Simulation summary

rhombohedral BiScO3 [R3c], Ti at the Sc position (TiSc), 1-in-6 replacement | GGA-PBEsol | lattice constant a: 5.711 Å | lattice constant c: 14.10 Å | mean distance from the doped site to its 6 nearest neighbours: 2.024 Å | change in volume per atom: -1.771 %
orthorhombic Al3Sc4N7 [Immm], C at the N position (CN) (next to 6 Al), 7.14% C doping | GGA-PBEsol | lattice constant a: 3.039 Å | lattice constant b: 4.386 Å | lattice constant c: 21.25 Å | mean distance from the doped site to its 6 nearest neighbours: 2.130 Å | change in volume per atom: 1.064 %
B2 ruthenium monosilicide | GGA-PBE | lattice constant a: 2.935 Å | density: 8.479 g/cm³ | mean distance to the nearest neighbour: 2.542 Å | shortest distance between two atoms: 2.542 Å; vs expt.: a = 2.9 Å (α, CsCl type), density = 8.5 g/cm³ (β, B2)
orthorhombic ZrHf2C3 [Immm] | GGA-PBEsol | lattice constant a: 3.276 Å | lattice constant b: 4.633 Å | lattice constant c: 9.830 Å | density: 10.78 g/cm³ | mean distance to the nearest neighbour: 2.311 Å | shortest distance between two atoms: 2.309 Å
cubic lanthanum hexaboride (LaB6) [Pm-3m] | GGA-PBEsol | lattice constant a: 4.131 Å; vs expt.: a = 4.15 Å (D2_1 (CaB6 type))
Ti3HfCN3 [P4/mmm], F substituting for N (next to 6 Ti), 1 in 12 | GGA-PBE | lattice constant a: 4.372 Å | lattice constant c: 4.418 Å | mean distance from the doped site to its 6 nearest neighbours: 2.412 Å | change in volume per atom: 1.695 %
monoclinic ordered Sc0.6In0.4N [C2/m], Co at the In position (CoIn), 1-in-6 replacement | GGA-PBE | lattice constant a: 10.16 Å | lattice constant b: 4.562 Å | lattice constant c: 7.156 Å | mean distance from the doped site to its 6 nearest neighbours: 2.178 Å | change in volume per atom: -2.703 %
hexagonal MoNb5N6 [P-6m2] | DFT-LDA | lattice constant a: 2.935 Å | lattice constant c: 16.38 Å
IrPtO4 [P-3m1] | PBE+D3(BJ) | lattice constant a: 3.144 Å | lattice constant c: 8.365 Å
hexagonal InMg5 [P-62m] | GGA-PBE | lattice constant a: 5.556 Å | lattice constant c: 5.153 Å | density: 2.848 g/cm³ | mean distance to the nearest neighbour: 3.173 Å | shortest distance between two atoms: 3.173 Å
Ti2CSn MAX phase [P63/mmc], Sb substituting for Sn, 1 in 8 | GGA-PBE | lattice constant a: 3.177 Å | lattice constant c: 13.77 Å | mean distance from the doped site to its 12 nearest neighbours: 3.069 Å | change in volume per atom: -0.027 %
tetragonal silver indium sulfide | r²SCAN | lattice constant a: 5.892 Å | lattice constant c: 11.33 Å; vs expt.: a = 5.828, c = 11.19 Å (chalcopyrite, L.T., 298 K)
rhombohedral ordered CdS0.8Se0.2 [R3m] | GGA-PBEsol | lattice constant a: 4.159 Å | lattice constant c: 50.99 Å | density: 5.017 g/cm³ | mean distance to the nearest neighbour: 2.535 Å | shortest distance between two atoms: 2.519 Å
TaW [Cmmm] | GGA-PBE | lattice constant a: 3.239 Å | lattice constant b: 4.613 Å | lattice constant c: 4.557 Å | density: 17.79 g/cm³ | mean distance to the nearest neighbour: 2.795 Å | shortest distance between two atoms: 2.795 Å
Li2HfMoO6 [R3], W substituting for Mo, 1 in 4 | GGA-PBEsol | lattice constant a: 5.151 Å | lattice constant c: 13.78 Å | mean distance from the doped site to its 6 nearest neighbours: 1.926 Å | change in volume per atom: 0.144 %
trigonal Zr2HfN3 [P-3m1], C at the N position (CN) (next to 3 Hf and 3 Zr), 1-in-12 replacement | GGA-PBEsol | lattice constant a: 3.216 Å | lattice constant c: 7.867 Å | mean distance from the doped site to its 6 nearest neighbours: 2.264 Å | change in volume per atom: 0.665 %
rhombohedral barium titanate [R3m] | GGA-PBEsol | lattice constant a: 5.658 Å | lattice constant c: 6.955 Å; vs expt.: a = 5.655, c = 6.955 Å (diffraction)
GeSi5N8 [Pm] | r²SCAN | lattice constant a: 7.660 Å | lattice constant b: 2.934 Å | lattice constant c: 7.684 Å
trigonal Sc2Ge2S5 [P-3m1] | rev-vdW-DF2 | lattice constant a: 3.760 Å | lattice constant c: 15.18 Å | density: 3.534 g/cm³ | mean distance to the nearest neighbour: 2.597 Å | mean spacing of the layers: 15.18 Å
monoclinic hafnium oxide [P21/c], P at the O position (PO) (3-fold site), 1-in-16 replacement | GGA-PBE | lattice constant a: 5.228 Å | lattice constant b: 5.345 Å | lattice constant c: 5.261 Å | mean distance from the doped site to its 3 nearest neighbours: 2.530 Å | change in volume per atom: 2.175 %
trigonal tellurium (Te) [P3121] | GGA-PBE (remark: doubtful: the k-mesh, or the interpolation on it, may be too coarse) | lattice constant a: 4.590 Å | lattice constant c: 5.906 Å; vs expt.: a = 4.457, c = 5.927 Å (hexagonal)
ferroelectric lithium tantalate | GGA-PBEsol | lattice constant a: 5.139 Å | lattice constant c: 13.77 Å | density: 7.463 g/cm³ | mean distance to the nearest neighbour: 1.944 Å | shortest distance between two atoms: 1.922 Å; vs expt.: a = 5.154, c = 13.781 Å (single crystal, 298 K, congruent composition), density = 7.45 g/cm³ (3m, single crystal)
trigonal Zn2CdO3 [P3m1] | GGA-PBE | lattice constant a: 3.376 Å | lattice constant c: 16.74 Å
monoclinic AlIn2Sb3 [Cm] | GGA-PBEsol | lattice constant a: 15.00 Å | lattice constant b: 4.531 Å | lattice constant c: 12.78 Å | β of the conventional cell: 115.2 °